Computed values

crystal	symmetry	system	method	result	expt.
CsSc(SO4)2	P-3	-	r2SCAN+rVV10	formation energy -2.27 eV/atom	CsSc(SO4)2 (phase not stated): formation enthalpy -2592 kJ/mol
mercury(II) bromide iodide	Pmmn	-	hybrid DFT (HSE06)	theoretical band gap 1.95 eV	HgIBr (alloy, Cmc21): band gap 2.7 eV (approximate absorption edge from UV-vis diffuse reflectance)
Ag2PtBr6	P312	-	r2SCAN+rVV10	formation energy -0.35 eV/atom	Ag2PtBr6 (phase not stated): formation enthalpy -398 kJ/mol, or -0.458 eV/atom (single crystal, 298 K)
Li2MoZn7	Cmmm	-	DFT (r2SCAN)	volume 13.9 Å³/atom	-
Li2CuSi2	I41/amd	-	DFT (r2SCAN)	volume 13.8 Å³/atom	-
Ca7Tl2N2Te	Cmmm	-	r2SCAN+rVV10	volume 23.4 Å³/atom	-
Pd7Be	R3	-	DFT (PBEsol)	formation energy -0.09 eV/atom	-
H5O2F	P21	-	r2SCAN+rVV10	volume 8.1 Å³/atom	-
InSnSeCl	Pmn21	-	r2SCAN with spin-orbit coupling	band gap with spin-orbit coupling in r2SCAN 0.94 eV	-
GaAlTeO6	P42nm	temperature: 300	self-consistent phonons (a learned potential corrected by r2SCAN, on DFT's structure as the potential relaxed it when warm)	lowest static frequency in the superlattice at 300 K by SCPH in a potential corrected to r2SCAN 82 cm⁻¹; static frequency of the softest mode that doubles the cell at 300 K by SCPH in a potential corrected to r2SCAN 82 cm⁻¹; static frequency of the lowest optical mode at Γ at 300 K by SCPH in a potential corrected to r2SCAN 129 cm⁻¹; static frequency of the lowest optical mode at Γ, if it's polar, at 300 K by SCPH in a potential corrected to r2SCAN 129 cm⁻¹; anharmonicity σ at 300 K by SCPH in a potential corrected to r2SCAN 0.18; volume at 300 K by SCPH in a potential corrected to r2SCAN 10.08 Å³ per atom	-
Pb3HfSiSe7	P63	-	DFT (r2SCAN)	volume 27.8 Å³/atom	-
MgBe2N2	P-3m1	-	DFT (r2SCAN)	mean electron effective mass 0.60 m_e	-